Compound; Symmetry; System; Functional; Calculated energy gap [eV]; expt.
chalcopyrite silver aluminum telluride; -; -; DD-r2SCANH with spin-orbit coupling; 2.2; band gap = 2.27 eV (chalcopyrite, 300 K)
Ca7HgMo8O32; I-4, #82; -; r2SCANh; 4.0; -
AgCuZrTe3; C2/m, #12; -; DFT-HSE06; 0.6; -
Cs2YbCl4; I4/mmm; -; r2SCAN+rVV10; 0.7; -
NaBiF6 (sodium hexafluorobismuthate); R-3, #148; start: HSE06; G0W0@HSE06 with spin-orbit coupling; 8.2; -
Ir7Sn; Fm-3m; -; DFT-r2SCAN; 0.0; -
Bi7RhSb24Se48; Cm, #8; -; DFT-HSE06; 0.9; -
ordered Cd0.5Zn0.5Se; P-4m2, #115; -; r2SCAN+rVV10; 1.3; Cd0.5Zn0.5Se (alloy, F-43m): band gap = 2.1 eV (experimental value quoted from Adachi's 2009 compilation)
K3Au3Sb2; R-3m, #166; -; DFT-HSE06; 1.4; -
In24VSi11S36; P1, #1; -; r2SCAN+rVV10; 0.7; -
Ag2CdSiSe3S; Pc; -; G0W0 with spin-orbit coupling; 2.1; -
Gd3Y5O12; R-3, #148; -; DFT-HSE06; 5.5; -